Simulation summary

DFT-r2SCAN predicts that TiSe [P-6m2] has a volume of 17.1 Å³ per atom. In experiments on TiSe (P63/mmc), the volume is 17.06 Å³/atom (diffraction). DFT (LDA) gives fluorite-type strontium dichloride a volume of 26.2 Å³ per atom. Experimentally, it has a volume of 28.23 Å³/atom (diffraction). BEEF-vdW gives Mo₈CrW [P-1] a volume of 15.5 Å³ per atom. optB88-vdW predicts that Mg₂YSi₂ [P4/mmm] has a volume of 20.1 Å³ per atom. DFT-PBEsol gives MgCd₂ZnO₄ [Pm] a volume of 13.8 Å³ per atom. r2SCAN+SOC predicts that Y₃PdIn₂ [P-3m1] has a volume of 25.0 Å³ per atom. DFT-r2SCAN predicts that MgYIr2Ga2 [P-3m1] has a volume of 17.6 Å³ per atom. DFT-PBEsol gives In₄AlAs₃Sb₂ [R3m] ((0001) plane strained biaxially by +0.75%) a volume of 29.9 Å³ per atom. DFT-PBEsol predicts that LaCoCu₂ [R3m] has a volume of 17.4 Å³ per atom. DFT (LDA) predicts that Ca3Al [Pm-3m] has a volume of 30.2 Å³ per atom. DFT-HSE06 gives ScAgGa [P-6m2] a volume of 18.6 Å³ per atom. AM05 predicts that ZrRh₂Ni [P4/mmm] has a volume of 14.1 Å³ per atom. PET-OMAD-S (machine-learned potential) predicts that In₄AlGaP₄Sb₂ [P1] has a volume of 26.1 Å³ per atom. DFT (LDA) gives CaCl₂ (calcium dichloride) [P4₂/mnm] a volume of 26.8 Å³ per atom. In experiments on CaCl2 (Pnnm), the volume is 28.09 Å³/atom (diffraction). SevenNet-0 (machine-learned potential) predicts that FeGe2 [I4/mcm] (+2.4% biaxial strain in the (110) plane) has a volume of 14.7 Å³ per atom. PET-OMAD-S (machine-learned potential) predicts that Mg2Hg4Se3S3 [P1] has a volume of 26.0 Å³ per atom.